ScAgZnAsP [P3m1] by GGA-PBE => ε∞ 23.17, frequency of the lowest-lying optic mode at the zone centre 74 cm⁻¹, maximum phonon frequency ω_max at Γ (with NAC) 302 cm⁻¹
Y2O3 [R-3c] by r²SCAN => ε∞ 3.86, frequency of the lowest-lying optic mode at the zone centre 153 cm⁻¹, maximum phonon frequency ω_max at Γ (with NAC) 624 cm⁻¹; vs lab value: Y2O3 (Ia-3): electronic permittivity 3.7 (from n squared)
NaBaLaCl6 [P3] by r²SCAN => ε∞ 3.21, lowest optical phonon frequency 68 cm⁻¹, maximum phonon frequency ω_max at Γ (with NAC) 238 cm⁻¹, ν(Na) for oscillation in unison with its own images 121 cm⁻¹
K4ZnP2 [R-3m] by r²SCAN => ε∞ 4.24
Ca4Ga3Al3O13 [P-43n] by r²SCAN => ε∞ 2.73, frequency of the lowest-lying optic mode at the zone centre 58 cm⁻¹, maximum phonon frequency ω_max at Γ (with NAC) 852 cm⁻¹, average polar-mode frequency ⟨ω⟩ 206 cm⁻¹
SnO [Pmn21] by r²SCAN => ε∞ 6.33
NaSnP [P63mc] by r²SCAN => ε∞ 8.97, frequency of the lowest-lying optic mode at the zone centre 37 cm⁻¹, maximum phonon frequency ω_max at Γ (with NAC) 323 cm⁻¹
ZrCl4 [C2/m] by r²SCAN => ε∞ 3.65
Mn7CuSi13 [Cc] by r²SCAN => ε∞ 25.92, frequency of the lowest-lying optic mode at the zone centre 89 cm⁻¹, maximum phonon frequency ω_max at Γ (with NAC) 570 cm⁻¹
TeO2 [Pnma] by r²SCAN => ε∞ 5.25; vs lab value: TeO2 (alpha, tetragonal paratellurite, P41212): electronic permittivity 5.38 (single crystal, along c, 300 K, FT-IR reflectance)
Lu3In3GeF22 [R-3] by r²SCAN => ε∞ 2.09, frequency of the lowest-lying optic mode at the zone centre 50 cm⁻¹, maximum phonon frequency ω_max at Γ (with NAC) 657 cm⁻¹
Ho3ScO6 [R-3] by r²SCAN => ε∞ 3.87, lowest optical phonon frequency 86 cm⁻¹, maximum phonon frequency ω_max at Γ (with NAC) 648 cm⁻¹, highest principal index of refraction 1.97, maximum principal value of the scandium Born effective charge tensor 4.49 e